First-principles data

* AlZn11Pt4(101) surface (space group P4/mmm, No. 123), slab: large: RPBE adsorption energy of C by RPBE 3.43 eV, adsorption energy of O by RPBE -0.50 eV, adsorption energy of C less that of O by RPBE 3.92 eV
* Mo3Ni2Li2O12 (space group C2/c, No. 15): r2SCAN+U largest atomic moment 1.70 μB, magnetisation 0.00 T, lead of parallel spins over the best other order -1 meV per magnetic atom
* Hf6Sc2Ba9O23F2 (space group I4/mmm, No. 139): HSE06 hybrid DFT calculated band gap 4.4 eV
* BiIn8(301) surface (space group I4/mmm, No. 139): r2SCAN meta-GGA adsorption energy of O by r2SCAN 0.05 eV
* Zn4GaSbSe8 (space group P-4): HSE06 hybrid DFT calculated least direct gap 0.83 eV
* AlLaCaGeN4 (space group P2_1, No. 4): an estimate of Ce³⁺'s light (PBEsol ΔSCF and a learned potential's force constants, scaled to measurement) estimated energy of Ce³⁺'s 5d-4f emission 2.19 eV
* LaTeBr (space group Pnma, No. 62): DD-r2SCANH with spin-orbit coupling calculated band gap 3.4 eV
* CsMgAlS3 (space group C2221): HSE06 hybrid DFT calculated least direct gap 4.49 eV